Simulation summary

Q: What does r2SCAN give for Mn$_6$Te$_5$S (R3, No. 146)?
A: The atomic volume is 23.2 Å^3/atom.

Q: What does MACE-MPA-0 (machine-learned potential) give for Pt$_7$Zr$_2$ (C2/m, No. 12)?
A: The atomic volume is 17.3 Å^3/atom.

Q: What does HSE06 give for Zr$_7$HfC$_4$N (R3m, No. 160)?
A: The atomic volume is 15.6 Å^3/atom.

Task: estimate the PBEsol result for Hg$_2$Zn$_2$Se$_3$S (Pm, No. 6).
Answer: atomic volume 24.6 Å^3/atom

Task: estimate the r2SCAN+rVV10 result for CoMnV$_6$ (Cmmm, No. 65) (pressure: 5 GPa).
Answer: atomic volume 11.9 Å^3/atom

Task: estimate the r2SCAN result for Ni$_6$Pt$_4$YLa (Immm, No. 71) (treated as non-magnetic).
Answer: atomic volume 15.7 Å^3/atom

Q: What does MACE-MPA-0 (machine-learned potential) give for MoW$_3$Nb (Fmm2, No. 42) (uniaxial strain ∥ [010]: +3%)?
A: The atomic volume is 16.5 Å^3/atom.

Task: estimate the MACE-MPA-0 (machine-learned potential) result for Al$_5$Cu$_3$NiIr (P4mm, No. 99).
Answer: atomic volume 13.0 Å^3/atom

Task: estimate the r2SCAN result for Hf3V2C3N2 (I4/mmm).
Answer: atomic volume 10.9 Å^3/atom

Q: What does SevenNet-l3i5+D3(BJ) (machine-learned potential) give for cubic TiSnO$_3$ (Pm$\bar{3}$m, No. 221) (optimized from Pm-3m input geometry)?
A: The atomic volume is 12.1 Å^3/atom.

Q: What does HSE06 give for ZnMgS$_2$ (Pm, No. 6)?
A: The atomic volume is 21.3 Å^3/atom.

Q: What does LDA give for rutile-type RuO$_2$?
A: The atomic volume is 10.0 Å^3/atom.
Experimentally, it has a volume of 10.45 Å³/atom (diffraction).

Q: What does HSE06 give for SiS$_2$ (C2/c, No. 15)?
A: The atomic volume is 21.7 Å^3/atom.
In the lab, SiS2 (I-42d) shows a volume of 21.34 Å³/atom (diffraction).

Q: What does r2SCAN give for NiUP$_2$ (P4/nmm, No. 129) (remark: doubtful)?
A: The atomic volume is 16.2 Å^3/atom.

Q: What does HSE06 give for Cs2Ru4As3P (Amm2)?
A: The atomic volume is 24.3 Å^3/atom.

Task: estimate the rVV10 result for C$_{12}$H$_{10}$P$_2$Te$_2$ (P1, No. 1) (remark: doubtful: it relaxed to a cell whose proportions differ from the given one's by over 8%).
Answer: atomic volume 13.1 Å^3/atom

Q: What does PBEsol give for MgHg2S2Se (I4mm)?
A: The atomic volume is 20.7 Å^3/atom.

Task: estimate the HSE06 result for NaAlGeSe4 (I-4).
Answer: atomic volume 27.4 Å^3/atom

Q: What does MACE-MPA-0 (machine-learned potential) give for Zr$_2$MnIn$_2$S$_6$ (C2/m, No. 12)?
A: The atomic volume is 24.3 Å^3/atom.

Q: What does SevenNet-0 (machine-learned potential) give for HgCd$_5$S$_3$TeSe$_2$ (Cm, No. 8) ((001) in-plane biaxial strain of -0.8%)?
A: The atomic volume is 29.0 Å^3/atom.

Q: What does r2SCAN give for LiAu$_8$ (I4/mmm, No. 139)?
A: The atomic volume is 17.0 Å^3/atom.

Task: estimate the PBEsol result for Cu$_3$AuPd (C2/c, No. 15).
Answer: atomic volume 13.2 Å^3/atom

Task: estimate the PBEsol result for Li$_2$CsCl$_3$ (P$\bar{4}$m2, No. 115).
Answer: atomic volume 24.6 Å^3/atom

Q: What does rVV10 give for C$_{10}$H$_{10}$Cl$_4$N$_2$Pt (C2/m, No. 12) (pressure: 2 GPa)?
A: The atomic volume is 10.7 Å^3/atom.
Experiment gives C10H10Cl4N2Pt (C2/m) at ambient pressure a volume of 11.74 Å³/atom (173 K, diffraction).